IrPtCuAl3 (space group No. 99); MACE-MPA-0 (machine-learned potential); volume: 13.7 Å³ per atom
Au3Cd (space group No. 194); revPBE+D3(BJ); volume: 17.5 Å³ per atom [measured: Au3Cd (P4/mmm): volume = 17.46 Å³/atom (diffraction)]
ordered Mg0.25Cd0.5Zn0.25Te (space group No. 156); PET-OMat-S+D3(BJ) (machine-learned potential); volume: 32.6 Å³ per atom
ordered Zr0.5Ti0.5Cu (space group No. 51); PBE; volume: 16.2 Å³ per atom
CdBeSeTe (space group No. 156); MACE-MPA-0+D3(BJ) (machine-learned potential); volume: 24.9 Å³ per atom
Ba2CaOsO6 (space group Fm-3m), at 12 GPa; PBE; volume: 13.8 Å³ per atom [measured: Ba2CaOsO6 (Fm-3m) at ambient pressure: volume = 14.60 Å³/atom (diffraction)]
Pt2InBi (space group Pmn21); rev-vdW-DF2; volume: 21.1 Å³ per atom
LaPd5 (space group No. 191), +3% biaxial strain in the (0001) plane; PBE; volume: 19.5 Å³ per atom [measured: unstrained LaPd5 (P6/mmm): volume = 17.97 Å³/atom (diffraction)]
ZnHgSTe (space group Pmm2); PET-OMAD-S (machine-learned potential); volume: 26.4 Å³ per atom
Pt4Pd (space group No. 12), +1% biaxial strain in the (001) plane; PBE; volume: 15.7 Å³ per atom
Cu2GaAlO4 (space group P-3m1); PBE; volume: 11.0 Å³ per atom
ordered Hf0.25Zr0.5Ti0.25Si (space group No. 25), at 3 GPa; r2SCAN; volume: 16.8 Å³ per atom